At the HSE06 level, Mo₃Rh₂Ni (P6̄m2) shows an electronic DOS in a window of about ±0.2 eV centered on the Fermi energy of 0.706 states/eV per atom.

According to PBEsol, Zn₃S₂Te (I4̄m2) has an average volume per atom of 21.9 Å³ per atom.

At the r2SCAN+D3(BJ)-ATM level, GaAl7N4As4 (R3m) shows an electronic DOS in a window of about ±0.4 eV centered on the Fermi energy of 0.075 states/eV per atom.

At the r2SCAN level, MgZn₃O₄ (Pm) (remark: without LO-TO splitting) shows a top zone-centre optical mode of 556 cm⁻¹.

According to BLYP, NiCu (I4₁/amd) has a formation enthalpy of 0.05 eV atom⁻¹.

According to r2SCAN, BaSrMgTeO6 (Cm) (remark: doubtful) has a directionally averaged hole effective mass (harmonic mean) of 1.208 m0.

According to PBEsol, LaNiCuSi₂ (I4̄m2) has an average volume per atom of 16.2 Å³ per atom.

According to LDA (VWN), BaMgAlSn2 (I-4m2) (+2.25% shear strain between [001] and [100]) has an electronic DOS in a window of about ±0.2 eV centered on the Fermi energy of 0.409 states/eV per atom.

At the vdW-DF2 level, AlB₃N₃As (Cm) (remark: doubtful: it includes the strain energy of another functional's geometry) shows a formation enthalpy of -0.53 eV atom⁻¹.

At the HSE06 level, MgYCu₄ (F4̄3m) shows a frequency of the lowest Γ-point optical mode (negative values denote imaginary frequencies) of 116.7 cm⁻¹.

At the HSE06 level, In₄Ga₂Sb₃As₃ (P3m1) shows a theoretical bandgap of 0.00 eV.

Measurements on CoZr (Pm-3m) find a volume of 16.29 Å³/atom (diffraction). According to HSE06, B2 CoZr (Pm3̄m) (remark: not the ground state) has an average volume per atom of 17.0 Å³ per atom.

According to PBEsol, Zr₂CuAs₄ (P4̄m2) (-1.5% biaxial strain in the (001) plane) has a frequency of the lowest Γ-point optical mode (negative values denote imaginary frequencies) of 80.22 cm⁻¹.

According to HSEsol, In₂Al (I4/mcm) has an average volume per atom of 22.9 Å³ per atom.

At the PBEsol level, Y2AlN3 (Immm) (+2.4% biaxial strain in the (010) plane) shows a strain energy per atom of 15.84 meV atom⁻¹ and an average in-plane stress (tensile positive) of 7.964 GPa.

At the PET-OMAD-S (machine-learned potential) level, Au₂GaSb (R3̄m) (remark: doubtful: it relaxed to a cell whose proportions differ from the given one's by over 8%) shows a bulk elastic modulus of 102 GPa.

At the LDA (VWN) level, TiCo₂Pt (P4/mmm) (-2.25% biaxial strain in the (001) plane) shows a magnetic moment per atom of 0.43 μ_B/atom.

At the HSE06 level, Sr₂SnGaSi (Pm) shows a bulk elastic modulus of 40 GPa.

At the r2SCAN level, Sn₂Pb₃S₃Se₂ (R3̄m) shows a theoretical bandgap of 0.20 eV.

According to GLLB-SC, strontiofluorite (strontium fluoride) has a theoretical bandgap of 12.88 eV.

At the HSE06 level, LaAuCuGa (R3m) (on the lattice of LaNiCuGa) shows a theoretical bandgap of 0.00 eV.

At the PBEsol+SOC level, Sc₂PdAu (Fm3̄m) shows a theoretical bandgap of 0.00 eV.

According to PBEsol, KSnH (P2₁/m) has an electron effective mass of 0.13 m0.

According to PBEsol, TaZr₃C₂N₂ (P6̄m2) has a frequency of the lowest Γ-point optical mode (negative values denote imaginary frequencies) of 107.9 cm⁻¹, a phonon resistivity ρ_ph perpendicular to c at T = 300 K of 37.26 micro-ohm cm, a c-axis ρ_e-ph at 300 K of 31.66 micro-ohm cm, an electron-phonon coupling strength λ of 0.601 and an electronic MFP λ_e (T = 300 K) of 5.429 nm.

At the r2SCAN level, Rb2PdTe2 (Immm) (remark: doubtful) shows a static ε_r of 9.8.

At the GFN1-xTB (tight binding) level, Ge₇Si₅C₂ (R3m) shows an average volume per atom of 20.1 Å³ per atom.

At the PBEsol level, NbPdGe (P6̄m2) shows a phonon resistivity ρ_ph perpendicular to c at T = 300 K of 39.82 micro-ohm cm, a c-axis ρ_e-ph at 300 K of 36.14 micro-ohm cm, an electron-phonon coupling strength λ of 0.623 and an electronic MFP λ_e (T = 300 K) of 3.440 nm.

According to LDA, Ca6AlPbO2 (Fm-3m) (remark: doubtful: it includes the strain energy of another functional's geometry) has an E_mix (ref. Ca₃AlO and Ca₃PbO, both Pm3̄m) of 10.95 meV atom⁻¹.

According to optB88-vdW, BaRh₃B₂ (P6/mmm) has a formation enthalpy of -0.45 eV atom⁻¹.

According to B1WC, Cd₂ZnSeTe₂ (I4̄m2) (remark: doubtful: the k-mesh, or the interpolation on it, may be too coarse) has a theoretical bandgap of 1.40 eV.

According to r2SCAN+D3(BJ), tetraarsenic triselenide (Pnma) (remark: without LO-TO splitting) has a top zone-centre optical mode of 279 cm⁻¹.

At the r2SCAN+rVV10 level, Mg₂Cd₃SeTe₄ (R3m) shows a formation enthalpy of -0.76 eV atom⁻¹.